Simulation summary

YLuGe2O7 (space group C2, monoclinic)
functional: SevenNet-l3i5 (machine-learned potential)
compression modulus: 125 GPa

ordered In0.5Al0.5P (space group P-4m2, tetragonal), neutral P vacancy (next to 4 Al), 32-site supercell
functional: rSCAN
remark: doubtful
net spin magnetization integrated over the cell: 1 μB

LuYO3 (space group P3m1), (11-20) surface, 7.2 Å film
functional: BLYP
E_vac − E_CBM: 1.03 eV

ordered ZnS0.5Se0.5 (11-20) (space group P3m1, trigonal), film thickness 5.8 Å
functional: HSE06@PBE
calculated energy gap: 3.61 eV

B33 NiTi (space group Cmcm, orthorhombic)
functional: DFT-PBEsol
calculated energy gap: 0.00 eV
experiment: NiTi (phase not stated): band gap 0 eV (metallic, no gap)

MgTe (space group Fm-3m)
functional: GW (G0W0@PBE)
calculated energy gap: 1.14 eV
experiment: MgTe (F-43m): band gap 3.6 eV

alpha2-trititanium aluminide, substitutional Fe on the Al site, 1/6 substitution
functional: DFT-PBEsol
ΔE_sub: 1.61 eV

InLiO, (110) film, ≈9-Å-thick layer with the outermost In substituted by Ag, indices in the ordered crystal's lattice basis
functional: DFT-PBE
work function φ: 4.28 eV

titanium orthosilicate (100) (space group Pmn21, orthorhombic), film thickness 4.2 Å
functional: DFT-PBE
mean nearest-neighbour distance: 1.715 Å
extent of the slab's atomic coordinates along the surface normal: 4.807 Å
shortest interatomic distance d_min: 1.537 Å

In3Al3Sb2PAs3 (space group P31m, trigonal)
functional: DFT-PBEsol
electron effective mass m*: 0.05 m₀

TiTa3C4 (space group Pmmm, orthorhombic), substitutional Hf on the Ta site (site 2 of 2), 1/12 substitution
functional: AM05
mean density of states in a window of roughly ±0.4 eV centred on E_F: 0.302 states/eV per atom

α-cristobalite silicon dioxide (space group P41212, tetragonal), neutral interstitial H atom, 24-site supercell
functional: DFT-PBEsol
calculated widest band gap in the vicinity of the Fermi level: 3.500 eV
calculated occupied-unoccupied gap: 3.500 eV
experiment: undoped SiO2 (quartz, P3121): band gap 9.0 eV (approximate)

Cr2TiS4 (space group C2/m), (001) surface, 10.6 Å film
functional: AM05
remark: doubtful: it includes the strain energy of another functional's geometry
surface energy σ: 0.37 J m⁻²

ordered GaTeCl0.5I0.5 (space group P2/m, monoclinic), sheet, layer count 2
functional: HSE06@PBE
E_vac − E_CBM: 3.79 eV

wurtzite boron nitride (11-20), film thickness 5.1 Å
functional: DFT-PBE
surface energy σ: 2.09 J m⁻²

In3PAs2 (100) (space group I-4m2, tetragonal), film thickness 6.4 Å
functional: rev-vdW-DF2
calculated minimum direct band gap: 0.855 eV
experiment: bulk In3PAs2 (alloy, F-43m): band gap 0.7 eV (0 K, transmission edge and photoluminescence)